First-principles data

ScAlTa2O8 [P2/m, No. 10]
functional: HSE06 hybrid DFT
theoretical widest gap near the Fermi level: 3.941 eV
theoretical gap between filled and empty levels: 3.941 eV

La2SiO5 [P21/c, No. 14], vanadium dopant on a silicon site, substituted fraction x = 1/4
functional: HSE06 hybrid DFT
theoretical widest gap near the Fermi level: 2.981 eV
theoretical gap between filled and empty levels: 2.981 eV
net spin moment of the cell: 1 μB
largest spin moment on one atom: 0.743 μB
experiment: La2SiO5 (P21/c): optical gap 4.94 eV (undoped, indirect Tauc plot, diffuse reflectance)

CdHg7S4Se4 [Pm, No. 6]
functional: HISS
theoretical widest gap near the Fermi level: 0.572 eV
theoretical gap between filled and empty levels: 0.572 eV

chalcopyrite ZnSiAs2 [I-42d], Ir substituting for Si, 1 in 8
functional: HSE06 hybrid DFT
remark: doubtful
theoretical widest gap near the Fermi level: 0.421 eV
net spin moment of the cell: 1 μB
largest spin moment on one atom: 0.468 μB
experiment: undoped ZnSiAs2 (I-42d): band gap 1.7 eV

fergusonite LuNbO4 [C2/c, No. 15], lead dopant on a lutetium site, substituted fraction x = 1/4
functional: r2SCAN meta-GGA
remark: doubtful: a missing or small moment may come from starting with too little spin, or none
theoretical widest gap near the Fermi level: 2.431 eV
theoretical gap between filled and empty levels: 0.000 eV

NbSe2Cl2 [P-1]
functional: HSE06+D3(BJ)
theoretical widest gap near the Fermi level: 1.876 eV
theoretical gap between filled and empty levels: 1.876 eV

Ga12Al9GeP20 [P3, No. 143]
functional: HSE06 hybrid DFT
theoretical widest gap near the Fermi level: 1.986 eV
theoretical gap between filled and empty levels: 0.000 eV

SnSb2Te4 [R-3m, No. 166]
functional: r2SCAN+rVV10
theoretical widest gap near the Fermi level: 0.392 eV
theoretical gap between filled and empty levels: 0.392 eV

hexagonal CdTe
functional: HSE06 hybrid DFT
theoretical widest gap near the Fermi level: 1.617 eV
theoretical gap between filled and empty levels: 1.617 eV
experiment: CdTe (P63mc): band gap 1.47 eV (film, UV-Vis absorption)

CsLiHgSe2 [Cmme], In substituting for Hg, 1 in 6
functional: HSE06 hybrid DFT
theoretical widest gap near the Fermi level: 1.874 eV
theoretical gap between filled and empty levels: 0.000 eV

Cs2Li3At5 [C2/m, No. 12]
functional: B1WC
theoretical widest gap near the Fermi level: 3.762 eV
theoretical gap between filled and empty levels: 3.762 eV

RbK3Cu2As2 [Pm, No. 6], neutral arsenic monovacancy (8-fold site), 32-atom supercell
functional: r2SCAN meta-GGA
remark: doubtful: a label or description may not fit the structure that was computed
theoretical widest gap near the Fermi level: 0.706 eV